Simulation summary

| formula | space group | theory | calculated bandgap energy [eV] | experiment |
|---|---|---|---|---|
| Ge₂Hf₂NbTa | P-4m2 | DFT-HSE06 | 0.00 | - |
| HgNa₂SSe₃Sn | P1 | DD-RSH-CAM | 2.67 | - |
| MoTe2 | P-6m2 | rev-vdW-DF2 | 0.97 | MoTe2 (2H, P63/mmc): band gap = 1.0 eV |
| O₃SbSc | C2/m | DFT-r2SCAN | 2.64 | - |